DFT results

Crystal, Symmetry, Case, experiment, Method, Remark, Result
Hf2TiPt9, #164, "(0001) in-plane biaxial strain of -2.25%, no out-of-plane cell relaxation", -, PET-OMAD-S (machine-learned potential), without LO-TO splitting, highest zone-center phonon frequency 220 cm-1
HfTi2Cu3, #164, with the lattice vectors of HfTi2Zn3, -, LDA, -, net magnetic moment 0.30 μB/atom
Al6P2AsSb3, #156, -, -, PET-OMat-S (machine-learned potential), -, lowest optical phonon at the zone centre (negative if imaginary) 36.18 cm⁻¹; mean lattice thermal conductivity at 300 K 16.35 W/(m K); lattice thermal conductivity across the c axis at 300 K 19.66 W/(m K); lattice thermal conductivity along the c axis at 300 K 9.714 W/(m K); mean lattice thermal conductivity at 300 K with a single isotope of each element 16.50 W/(m K)
Pb5Se4Te, #166, "(0001) biaxial strain, ε = +2%", -, HSE06, -, volume 30.9 Å³/atom
Ca3MgSe4, #221, -, -, PBEsol, -, mean electron effective mass 0.17 m_e
CaAgZn2, R-3m, -, -, HISS+SOC, -, density of states within about 0.2 eV of the Fermi level 0.339 states/eV per atom; mean Fermi velocity 10.46 10⁵ m/s
CoPt8, #139, "(001) biaxial strain, ε = +1.5%", -, r²SCAN, -, net magnetic moment 0.47 μB/atom
Mg2C3, #58, "(001) in-plane biaxial strain of -3.6%, no out-of-plane cell relaxation", -, r²SCAN, -, static dielectric constant 9.3
ZrVBi, #139, -, -, HSE06, -, formation energy -0.33 eV/atom
Mg4LaY, #216, "(110) biaxial strain, ε = -1.5%", -, PBEsol, -, "density of states within about 0.2 eV of the Fermi level 1.054 states/eV per atom; energy relative to the unstrained cell 2.880 meV/atom; mean in-plane stress, positive in tension -1.222 GPa"
Hf4NiAl, #97, -, -, rMS-RPBEl, -, volume 18.8 Å³/atom
In7PAs6, R3m, -, -, r²SCAN, -, volume 28.1 Å³/atom
CaTaO3, #74, -, -, HSEsol, -, density of states within about 0.4 eV of the Fermi level 0.253 states/eV per atom
HfTi2Pt9, #164, -, -, r²SCAN-L, -, density of states within about 0.4 eV of the Fermi level 0.615 states/eV per atom
BaAg2Se2, #164, -, -, vdW-DF2, without LO-TO splitting, highest zone-center phonon frequency 136 cm-1
Sc6Co3NiZn2, #107, -, -, HISS, -, net magnetic moment 0.19 μB/atom
Co2NbSi2, #139, -, -, PET-OMat-S (machine-learned potential), -, formation energy -0.55 eV/atom
InGaAlSb3, #20, -, -, DD-PBE0+SOC, -, calculated smallest direct gap 0.431 eV
TeSe2, #5, "(010) in-plane biaxial strain of -2.25%, no out-of-plane cell relaxation", -, rev-vdW-DF2, doubtful: two programs disagree under rev-vdW-DF2, calculated band gap 0.25 eV
Zr3VRu4, #229, -, -, PBEsol, -, volume 16.0 Å³/atom
GeSi5C6, #115, with the lattice vectors of SnSi5C6, -, TASK, -, calculated smallest direct gap 2.083 eV
TaNbPt2Au8, #12, with the lattice vectors of TaNbPt2Pd8, -, HSE06, -, calculated band gap 0.00 eV
ScSbSe3, #11, -, -, TASK, -, hole mass (harmonic mean over directions) 0.611 m_e
NbRhSn, #216, +0.75% uniaxial strain parallel to [111], unstrained NbRhSn (F-43m): volume 19.21 Å³/atom (diffraction), OFR2, -, volume 19.3 Å³/atom
VZn2Al, #123, with the lattice vectors of NbZn2Al, -, HISS+SOC, -, density of states within about 0.2 eV of the Fermi level 0.218 states/eV per atom; mean Fermi velocity 6.266 10⁵ m/s
SrCa5O6, #12, -, -, N12, -, volume 14.0 Å³/atom
CdZn5S4Te2, #156, -, -, r²SCAN, without LO-TO splitting, highest zone-center phonon frequency 331 cm-1
Ti4AsSiN2, #187, -, -, PBEsol, -, density of states within about 0.2 eV of the Fermi level 0.460 states/eV per atom; shear modulus (Hill average) 105.3 GPa; Young's modulus (Hill average) 266.7 GPa; elastic constant C11 277.6 GPa; elastic constant C12 127.3 GPa; elastic constant C13 143.0 GPa
BaCu2O2, I41/amd, at 9 GPa, "BaCu2O2 (I41/amd) at ambient pressure: a = 5.722, c = 10.064 Å (diffraction)", r²SCAN, -, lattice constant a 5.468 Å; lattice constant c 9.984 Å; density 6.596 g/cm³; mean distance to the nearest neighbour 1.962 Å; shortest distance from O to its first shell of neighbours 1.815 Å; longest distance from O to its first shell of neighbours 1.815 Å
InAl6N7, #160, -, -, PBEsol, -, volume 11.1 Å³/atom
CsVS2, #15, -, -, PBEsol, -, bulk modulus 20 GPa
ZnSiN2, #122, -, -, LDA, -, hole mass (harmonic mean over directions) 1.143 m_e